Simulation summary

With r2SCAN, we obtain for the (11-20) surface of MnPbTeO6 (P312) (5.1 Å film) (remark: not the ground state) a magnetization M of 0.33 μB/atom.

With LDA, we obtain for a (101)-oriented surface of Co2TlSe2 (cobalt thallium selenide) (#139) (7.3 Å thick layer) a magnetization M of 0.00 μB/atom.

With HSE03, we obtain for Tb2O2Te (I4/mmm) a magnetization M of 2.40 μB/atom.

Calculations on a (110)-oriented surface of MnRh2Al3 intermetallic (#123) (8.3 Å thick layer) with BLYP yield a magnetization M of 0.41 μB/atom.

With HSE06, we obtain for Fe3Ni2 (Pmna) (remark: doubtful: the cells may be in different spin or electronic states, so their differences needn't come from the stated change) a magnetization M of 2.03 μB/atom. As measured, Fe0.6Ni0.4 (alloy, Fm-3m) has a saturation moment per atom of 1.8 μB (experimental value quoted from Swartzendruber et al.).

With rev-vdW-DF2, we obtain for a (110)-oriented surface of Rh4Co5 intermetallic (#139) (10.8 Å thick layer) a magnetization M of 1.18 μB/atom.

With MVS, we obtain for the (110) surface of MnRh2Al (Fm-3m) (4.2 Å film) a magnetization M of 1.17 μB/atom.

Calculations on Co4Ni intermetallic (#12) with rev-vdW-DF2+SOC yield a magnetization M of 1.38 μB/atom.

Calculations on a (11-20)-oriented surface of PdNiF2 (palladium nickel fluoride) (#166) (7.1 Å thick layer) with r2SCAN yield a magnetization M of 0.28 μB/atom.

With r2SCAN, we obtain for EuCa2SnPb3 intermetallic (#15) a magnetization M of 1.00 μB/atom.

Calculations on CrCoPt2 intermetallic (#123) with LDA (VWN) (remark: doubtful) yield a magnetization M of 0.29 μB/atom.

Calculations on a (10-10)-oriented surface of LiTl2TiCl6 (lithium thallium titanium chloride) (#148) (8.0 Å thick layer) with LDA yield a magnetization M of 0.10 μB/atom.

With LDA, we obtain for CsVS3 (cesium vanadium sulfide) (#2) a magnetization M of 0.05 μB/atom.

With PBEsol, we obtain for Pd10CdNi (C2/m) a magnetization M of 0.25 μB/atom.

With HSE06, we obtain for PtFe5 intermetallic (#2) a magnetization M of 2.56 μB/atom.

Calculations on Pt5PdNi6 intermetallic (#71) with PBEsol yield a magnetization M of 0.51 μB/atom.